First-principles data

[DFT-r2SCAN] magnesium dimolybdate (MgMo2O7) (space group Pa-3): computed band gap = 4.0 eV
[HSE06+D3] PtSnS4 (space group P2/m): computed band gap = 1.5 eV
[DFT-HSE06] TlPbLaSi3O9 (space group P-1): computed band gap = 4.4 eV
[r2SCAN+rVV10] CaAg2 (space group Imma): computed band gap = 0.0 eV
[DD-RSH-CAM with spin-orbit coupling] Cu2ZnSiSe4 (space group I-4): computed band gap = 2.4 eV [experiment: Cu2ZnSiSe4 (orthorhombic, wurtzite-derived, Pmn21): band gap 2.2 eV]
[TASK] InSiPS (space group Cmc21): computed band gap = 0.8 eV
[DFT-PBEsol] Rb4La2BiSbF16 (space group P1): computed band gap = 4.3 eV
[DFT-HSE06] NaScTi2O6 (space group C2/c): computed band gap = 5.6 eV
[r2SCAN+U] YTiO3 (space group P21): computed band gap = 1.2 eV [experiment: YTiO3 (Pnma): band gap 0.6 eV (single crystal, 4 K, absorption onset)]
[DFT-HSE06] AlNb3O6 (space group P6322): computed band gap = 2.0 eV
[DFT-HSE06] WSi12As6 (space group P-1): computed band gap = 0.0 eV
[DFT-HSE06] ordered Ge0.9375Si0.0625 (space group F-43m): computed band gap = 0.8 eV
[DFT-HSE06] Cs2LiScF6 (space group Fm-3m): computed band gap = 9.1 eV
[rev-vdW-DF2] TiSeS2 (space group P21/m): computed band gap = 0.2 eV
[HSE06 with spin-orbit coupling] YBe2(BO3)2(OH) (space group C2): computed band gap = 7.3 eV
[r2SCAN+rVV10] Cu9Sc5Se12 (space group P2): computed band gap = 0.5 eV